Calculated properties

crystal  symmetry  system  theory  remark  result  experiment
MgZn4S3Se2  R3m  +3.6% uniaxial strain along [1-100], other dimensions held  GW (G₀W₀@r²SCAN)  -  calculated minimum vertical band gap 2.807 eV  -
HfOSe  #129  -  HSE06  -  calculated minimum vertical band gap 1.750 eV  -
CsLi2F3  #71  -  GW (G₀W₀@r²SCAN)  -  calculated minimum vertical band gap 11.32 eV  -
Li2InGaS4  #82  -  LDA  -  calculated minimum vertical band gap 2.396 eV  -
Zn2SnSiO6  #146  -  MGGAC  -  calculated minimum vertical band gap 3.231 eV  -
RbKAgRhH6  #156  -  HSE06  -  calculated minimum vertical band gap 3.289 eV  -
CaCl4  #2  lattice fixed to that of SrCl4  DD-PBE0  -  calculated minimum vertical band gap 5.422 eV  -
HfZrN2O  #107  +0.5% uniaxial deformation along [110]  BEEF-vdW  -  calculated minimum vertical band gap 2.132 eV  -
chalcopyrite Ga2PAs  #122  -  HSE06  -  calculated minimum vertical band gap 2.064 eV  GaP0.5As0.5 (alloy, F-43m): smallest direct gap 2.04 eV (polycrystal, 1e+17 carriers per cm³, 300 K, electroreflectance)
Na2CaMgAs2  P-4m2  -  HSE06  -  calculated minimum vertical band gap 1.704 eV  -
Al2In2PAsSb2  #42  +2% uniaxial deformation along [100]  HSE06  -  calculated minimum vertical band gap 0.975 eV; strain energy 2.951 meV atom⁻¹; uniaxial tensile stress (negative in compression) 1.681 GPa  -
ScAl5N6  #157  -  HSE06  -  calculated minimum vertical band gap 5.215 eV  -
HgMoO4  #15  -  DD-PBE0  -  calculated minimum vertical band gap 4.167 eV  -
Sr4Au4As3P  #44  (001) biaxial strain, ε = -1%  HSE06  -  calculated minimum vertical band gap 0.798 eV; strain energy 1.137 meV atom⁻¹; average in-plane stress (σxx + σyy)/2 (tensile > 0) -0.710 GPa  -
Au4Se4Br3Cl  P1  -  DD-PBE0  -  calculated minimum vertical band gap 1.287 eV  -
Sn2TiS2Se4  #164  (0001) biaxial strain, ε = -1.5%  LDA  doubtful: the gap is so narrow that the bands may be crossed or inverted  calculated minimum vertical band gap 0.113 eV  -
In2S3  R-3m  -  HSE06  -  calculated minimum vertical band gap 1.857 eV  In2S3 (β, I41/amd): smallest direct gap 2.03 eV (300 K, optical)
NaSr2LaSe4  #10  -  HISS  -  calculated minimum vertical band gap 2.582 eV  -
Ga2Al2As3Sb  #35  -  M11-L  -  calculated minimum vertical band gap 1.096 eV  -
BeZn3O4  #121  at p = 5 GPa  DD-PBE0  -  calculated minimum vertical band gap 4.259 eV  -
ZnSiN2  R-3m  at 4 GPa  PBEsol  -  calculated minimum vertical band gap 2.869 eV  -
LiGaF4  #65  -  rSCAN  -  calculated minimum vertical band gap 6.347 eV  -
Y4S2TeSeH4  #12  -  PBEsol  -  calculated minimum vertical band gap 1.750 eV  -
BeZnSi2Sb3P  #1  -  HISS  -  calculated minimum vertical band gap 1.532 eV  -
HfTa2WO10  #99  [110]–[001] shear strain: +3.6%  HSE06  -  calculated minimum vertical band gap 3.353 eV; strain energy 1.370 meV atom⁻¹; shear component of the stress tensor 0.870 GPa  -
MgZn2In2Se6  P1  +2% biaxial strain in the (100) plane, other dimensions held  HSE06  -  calculated minimum vertical band gap 1.893 eV; strain energy 5.612 meV atom⁻¹; average in-plane stress (σxx + σyy)/2 (tensile > 0) 1.602 GPa  -
CdZn5O6  #21  -  HSE06  -  calculated minimum vertical band gap 2.035 eV  -
normal spinel Zn2SnO4  -  lattice fixed to that of Zn2PbO4  PBEsol+U+SOC  -  calculated minimum vertical band gap 0.562 eV  -
LaSeF  #129  lattice fixed to that of LaSF  HSE06  -  calculated minimum vertical band gap 1.799 eV  unstrained LaSeF (P4/nmm): band gap 2.2 eV
ScZnAlO4  #160  ε = +2.4% along [0001], all other strain components zero  HSE06  -  calculated minimum vertical band gap 4.860 eV  -
Li2TiF6  Fm-3m  -  SCAN  -  calculated minimum vertical band gap 5.425 eV  -
MgBiSe2Br  #12  -  M06-SX  -  calculated minimum vertical band gap 2.971 eV  -